tetragonal Hf2 Pt1 Re1 (space group No. 123) by BEEF-vdW => DOS within ~0.2 eV of E_F 0.520 states/eV per atom, average electron speed at the Fermi level 4.814 10⁵ m/s
SrCa7Ni4 (space group P1) by HSE12s => calculated E_g 0.00 eV
α-quartz germanium dioxide (space group No. 152) by PET-MAD-S 1.6 (machine-learned potential) => volume 13.7 Å^3/atom; vs measured: volume = 13.54 Å³/atom (298 K, diffraction)
VHg5Ag2 (space group I4/mmm) by PBEsol => volume 19.1 Å^3/atom